Calculated properties

formula	symmetry	case	theory	result	measured
ZnO	F-43m	temperature: 300, grain: 20	r²SCAN	lattice thermal conductivity along [001] at room temperature obtained by solving the BTE with r2SCAN force constants 52.98 W/(m K)	ZnO (P63mc): thermal conductivity = 54 W/(m K) (single crystal, along c, 300 K)
cubic potassium metatantalate	-	temperature: 300, grain: 20	r²SCAN	lattice thermal conductivity along [001] at room temperature obtained by solving the BTE with r2SCAN force constants 9.92 W/(m K)	thermal conductivity = 13.4 W/(m K) (300 K, 3-omega)
Hg2SiTe4	I-4	temperature: 300	r2SCAN+rVV10	lattice thermal conductivity along [001] at room temperature obtained by solving the BTE with r2SCAN force constants 0.87 W/(m K)	-
LiMgAlF6	P312	temperature: 300, grain: 20	r²SCAN	lattice thermal conductivity along [001] at room temperature obtained by solving the BTE with r2SCAN force constants 8.14 W/(m K)	-
HfTa3O6	R-3	temperature: 300	r²SCAN	lattice thermal conductivity along [001] at room temperature obtained by solving the BTE with r2SCAN force constants 14.15 W/(m K); ratio of lattice thermal conductivity to coefficient of linear thermal expansion at room temperature (r2SCAN) 3.80 MW/m	-
Cs3RbPb2Ge2	C2	temperature: 300	r2SCAN+rVV10	lattice thermal conductivity along [001] at room temperature obtained by solving the BTE with r2SCAN force constants 0.18 W/(m K)	-
RbTiTaO5	Pnma	temperature: 300	r2SCAN+rVV10	lattice thermal conductivity along [001] at room temperature obtained by solving the BTE with r2SCAN force constants 1.17 W/(m K)	-
Be2SiO4	R-3	temperature: 300	r²SCAN	lattice thermal conductivity along [001] at room temperature obtained by solving the BTE with r2SCAN force constants 81.01 W/(m K); ratio of lattice thermal conductivity to coefficient of linear thermal expansion at room temperature (r2SCAN) 19.57 MW/m	-
caesium metagermanate (Cs2GeO3)	C2/m	temperature: 300	r²SCAN	lattice thermal conductivity along [001] at room temperature obtained by solving the BTE with r2SCAN force constants 0.67 W/(m K)	-
YSbO4	P2/c	temperature: 300	r²SCAN	lattice thermal conductivity along [001] at room temperature obtained by solving the BTE with r2SCAN force constants 7.94 W/(m K)	-
Cs3InSb2	Immm	temperature: 300	r2SCAN+rVV10	lattice thermal conductivity along [001] at room temperature obtained by solving the BTE with r2SCAN force constants 0.35 W/(m K)	-
SbSe	P2_1/m	temperature: 300	r2SCAN+rVV10	lattice thermal conductivity along [001] at room temperature obtained by solving the BTE with r2SCAN force constants 0.76 W/(m K)	-
rock salt radium selenide	-	temperature: 300	r²SCAN	lattice thermal conductivity along [001] at room temperature obtained by solving the BTE with r2SCAN force constants 4.82 W/(m K)	-
AgGa5S8	P-42m	-	r²SCAN	lattice thermal conductivity along [001] at room temperature obtained by solving the BTE with r2SCAN force constants 1.36 W/(m K)	-
tungsten(IV) sulfide (WS2)	P6_3/mmc	temperature: 300	r2SCAN+rVV10	lattice thermal conductivity along [001] at room temperature obtained by solving the BTE with r2SCAN force constants 3.87 W/(m K)	thermal conductivity = 2.9 W/(m K) (along c, 295 K, frequency-domain thermoreflectance)
Cs2MoSiN4	F-43m	temperature: 300	r²SCAN	lattice thermal conductivity along [001] at room temperature obtained by solving the BTE with r2SCAN force constants 7.17 W/(m K)	-
wurtzite aluminium nitride	-	temperature: 300, grain: 20	r2SCAN+rVV10	lattice thermal conductivity along [001] at room temperature obtained by solving the BTE with r2SCAN force constants 320.52 W/(m K)	thermal conductivity = 2.85 W/(cm K) (wurtzite, 300 K, highest measured value)
chalcopyrite CdSiAs2	I-42d	temperature: 300, grain: 50	r²SCAN	lattice thermal conductivity along [001] at room temperature obtained by solving the BTE with r2SCAN force constants 7.11 W/(m K); κ_L/κ_L,bulk for a grain size of 50 nm (r2SCAN, 300 K) 31 %	-
MgAs2O6	P-31m	temperature: 300	r²SCAN	lattice thermal conductivity along [001] at room temperature obtained by solving the BTE with r2SCAN force constants 9.37 W/(m K)	-
spinel magnesium orthogermanate	-	temperature: 300	r²SCAN	lattice thermal conductivity along [001] at room temperature obtained by solving the BTE with r2SCAN force constants 34.52 W/(m K)	-
spinel MgRh2O4	-	temperature: 300	r²SCAN	lattice thermal conductivity along [001] at room temperature obtained by solving the BTE with r2SCAN force constants 55.90 W/(m K)	-
Rb2BaPb2UO9	P-3c1	temperature: 300	r²SCAN	lattice thermal conductivity along [001] at room temperature obtained by solving the BTE with r2SCAN force constants 3.08 W/(m K)	-
Li3Zr4Ni4In3Pb	R3m	temperature: 300	r²SCAN	lattice thermal conductivity along [001] at room temperature obtained by solving the BTE with r2SCAN force constants 6.03 W/(m K)	-
MgAl2SiN4	I-42m	temperature: 300, grain: 20	r²SCAN	lattice thermal conductivity along [001] at room temperature obtained by solving the BTE with r2SCAN force constants 119.03 W/(m K)	-